First-principles data

Y$_{2}$FeC$_{2}$ (C2/m, No. 12), FM | PBEsol | cell volume per atom: 15 Å3/atom
body-centered cubic Al, under 10 GPa pressure | PET-OMat-S (machine-learned potential) | cell volume per atom: 15 Å3/atom; vs expt.: Al (Fm-3m) at ambient pressure: volume = 16.41 Å³/atom (diffraction)
MoCl$_{4}$ (Cmmm, No. 65) | rev-vdW-DF2 | magnetic moment: 0.0 Bohr magnetons per atom
Au$_{2}$HgSiSSe$_{3}$ (Cm, No. 8) | r²SCANh | onset of the high-absorption region (α ≥ 10/μm): 2.657 eV | reflectance at 589 nm: 26.95 % | refractive index at 589 nm: 3.154 | optical constant k at λ = 589 nm: 0.122 | refractive index at 193 nm: 1.962 | optical constant k at λ = 193 nm: 1.710